r2SCAN gives Li<sub>2</sub>TiCl<sub>5</sub> (P2/m) an average volume per atom of 20.9 Å³/atom. r2SCAN gives orthorhombic Cu<sub>2</sub>GeSe<sub>3</sub> an average volume per atom of 21.6 Å³/atom. Measurements on Cu2GeSe3 (Cc) find a volume of 21.48 Å³/atom (293 K, diffraction). r²SCAN+U gives NaTi<sub>2</sub>MoO<sub>6</sub> (Cm) an average volume per atom of 13.7 Å³/atom. PBE gives MgNi<sub>4</sub>In (F-43m) an average volume per atom of 13.6 Å³/atom. HSEsol gives CdZnS2 (I-42d) an average volume per atom of 21.8 Å³/atom. r²SCAN+U gives MnCrO<sub>3</sub>(OH) (Pm) an average volume per atom of 8.4 Å³/atom. r2SCAN predicts that Ca<sub>2</sub>TeSe (R-3m) has an average volume per atom of 29.2 Å³/atom. r2SCAN gives MgGeF6 (Fm-3m) an average volume per atom of 13.4 Å³/atom. r2SCAN predicts that TlAgCu2F6 (P4/nbm) has an average volume per atom of 13.3 Å³/atom. r²SCAN+rVV10 gives TaOF<sub>3</sub> (I4/m) an average volume per atom of 13.3 Å³/atom. r²SCAN+U gives AgFeF<sub>3</sub> (Cmcm) an average volume per atom of 12.7 Å³/atom. HSE06 predicts that RbOH (Cmc21) has an average volume per atom of 16.3 Å³/atom. PBE gives SrAuGa<sub>2</sub>Si (I4mm) an average volume per atom of 21.2 Å³/atom. HSE06+D3 gives Fe2O3 (C2/c) an average volume per atom of 10.8 Å³/atom. When Fe2O3 (R-3c) is measured, the volume is 10.06 Å³/atom (diffraction). r²SCAN+rVV10 gives CrSCl (P-31m) an average volume per atom of 18.8 Å³/atom. r2SCAN predicts that Nb<sub>2</sub>NiC (P6<sub>3</sub>/mmc) has an average volume per atom of 13.4 Å³/atom. r2SCAN gives NaCaSbO<sub>4</sub> (Pmc2<sub>1</sub>) an average volume per atom of 12.7 Å³/atom. r2SCAN gives LiB<sub>3</sub>O<sub>5</sub> (P1) an average volume per atom of 8.1 Å³/atom. Measurements on LiB3O5 (Pna21) find a volume of 8.98 Å³/atom (173 K, diffraction). PBE predicts that LaDyRh2 (Fm-3m) has an average volume per atom of 21.7 Å³/atom. r²SCAN+rVV10 gives NaTiCl<sub>4</sub> (Cmcm) an average volume per atom of 23.3 Å³/atom. PBE predicts that PbS<sub>3</sub>O<sub>6</sub> (C2) has an average volume per atom of 18.9 Å³/atom. r2SCAN predicts that MnFe<sub>2</sub>S<sub>4</sub> (Imma) has an average volume per atom of 17.8 Å³/atom. PBE gives Li4OI2 (P-6) an average volume per atom of 21.7 Å³/atom. r²SCAN+U gives WMnSr$_{2}$O$_{6}$ (R$\bar{3}$, #148) an average volume per atom of 12.3 Å³/atom. In experiments on WMnSr2O6 (P21/c), the volume is 12.92 Å³/atom (diffraction).